crystal  space group  system  measured  functional  remark  result
MoSi2-type Ti2Pd  I4/mmm  -  volume = 16.00 Å³/atom (diffraction)  MS1  -  volume 16.0 Å³ per atom
Sc6InN7  Immm  -  -  DFT (PBEsol)  -  mean electron mass 0.25 electron masses
ordered Sc0.6In0.4N  I4/mmm  -  -  DFT (LDA)  -  bulk modulus 212 GPa
NbF4  I4/mmm  -1% uniaxial strain along [100]  -  rVV10  without LO-TO splitting  top optical phonon 589 cm⁻¹
Au6AgPd  Cmmm  -  -  DFT (r2SCAN)  -  lowest optical phonon at the zone centre (negative if imaginary) 57.17 cm⁻¹
CoMoN2  P6_3/mmc  -  -  optB88-vdW+SOC  -  net moment 0.71 μB per atom
RbHBrI  Pm  -  -  hybrid DFT (HSE06)  -  calculated band gap 4.69 eV
ordered Zr0.5Ti0.5Ni3  Cmmm  -  -  SOGGA  -  density of states within about 0.2 eV of the Fermi level 0.774 states/eV per atom